Compound  Space group  Case  Theory  Remark  Result  measured
orthorhombic FeGaIr$_{2}$PdTi$_{2}$Zn  No. 24  uniaxially strained by +2.4% along [100], zero transverse strain  r2SCAN  doubtful  strain energy E$_{s}$ 7.184 meV per atom; uniaxial stress (tension positive) 5.893 GPa  -
monoclinic In$_{6}$S$_{7}$ (hexaindium heptasulfide)  No. 11  ε$_{biax}$ = +0.75% in the (001) plane  r2SCAN  -  volume per atom 23.6 Å3/atom  unstrained In6S7 (P21/m): volume 22.86 Å³/atom (diffraction)
Mg7CuO8  R-3m  -  r2SCAN  -  ΔH$_{f}$ -2.72 eV/atom  -
anatase titanium dioxide  -  uniaxially strained by -1.5% along [100], zero transverse strain  PBEsol  -  strong optical absorption onset E$_{onset}$ at 10 μm⁻¹ 3.117 eV; refractive index at 589 nm 2.751; extinction coefficient at 589 nm 0.000; refractive index at 193 nm 2.123  unstrained TiO2 (anatase, I41/amd): refractive index 2.5
Y6Rh2Al5InGe4  Amm2  -  r2SCAN+D3(BJ)  -  volume per atom 19.7 Å3/atom  -
KVHFBr2  Pmmm  -  optB88-vdW  -  calculated E$_{gap}$ 0.00 eV  -
FeCo4Si2  R-3m  -  PET-OMat-S (machine-learned potential)  -  ΔH$_{f}$ -0.32 eV/atom  -
triclinic Co$_{3}$FeMnNi$_{2}$Pd  No. 2  -  PBEsol  -  volume per atom 11.3 Å3/atom  -
monoclinic MgPtRh$_{6}$  No. 12  -  PBEsol  -  ⟨d$_{NN}$⟩ (Pt site, 12-fold coordination) 2.705 Å  -
RbV2S2O  P4/mmm  -  HSE06  -  ΔH$_{f}$ -1.86 eV/atom  -
rhombohedral Ag$_{3}$S$_{3}$TeV  No. 160  -  PBEsol  -  calculated E$_{gap}$ 0.60 eV  -
cubic F$_{6}$HgRb$_{2}$  No. 225  under uniaxial strain of +1.6% in the [001] direction  PET-OMat-S (machine-learned potential)  -  volume per atom 20.0 Å3/atom  -
monoclinic C$_{6}$Cl$_{2}$N$_{4}$S$_{2}$  No. 14  -  r2SCAN+D3(BJ)-ATM  -  calculated E$_{gap}$ 1.22 eV  -
monoclinic LaAlO$_{3}$ (lanthanum aluminate)  No. 11  -  PBEsol  -  Θ$_{D}$ (elastic) 472.4 K  -
orthorhombic Au$_{3}$La$_{4}$Li  No. 25  -  r2SCAN  -  volume per atom 28.1 Å3/atom  -
MoPO5  C2/c  at 4 GPa  PBEsol  -  magnetic moment 0.14 μB per atom  -
trigonal STe$_{5}$Zn$_{6}$  No. 156  under biaxial strain of +3% in the (10$\bar{1}$0) plane, other dimensions fixed  r2SCAN  -  calculated E$_{g}$ (direct) 0.786 eV  -
Rh3MnAs4  Pm  -  r2SCAN+SOC  -  N(E) within ~0.2 eV of E$_{F}$ 0.504 states/eV per atom; max. atomic spin moment m$_{s}$ 3.424 Bohr magnetons; largest orbital moment magnitude on any atom 0.012 Bohr magnetons  -
rhombohedral Cs$_{3}$SeTaTe$_{3}$  No. 160  -  PBEsol  -  electron effective mass m* 0.95 m0  -
orthorhombic Ca$_{2}$Al$_{2}$O$_{5}$ (dicalcium aluminate)  No. 71  lattice fixed to that of Sr$_{2}$Al$_{2}$O$_{5}$  evGW0@r2SCAN  -  calculated E$_{g}$ (direct) 4.862 eV  -
monoclinic GePd$_{2}$Pt$_{2}$Si$_{3}$  No. 6  -  r2SCAN  -  N(E) within ~0.2 eV of E$_{F}$ 0.267 states/eV per atom  -
Pb2AlNbO6  Fm-3m  -1.2% uniaxial strain along [110]  r2SCAN  doubtful  electron effective mass m* 0.65 m0  -
Ba2SrWSe6  C2/m  -  SG4  -  lowest zone-center optical phonon frequency (negative if imaginary) -112.7 cm-1  -
Cu2ZnGaTe4  Aem2  -  MACE-MPA-0 (machine-learned potential)  -  volume per atom 28.2 Å3/atom  -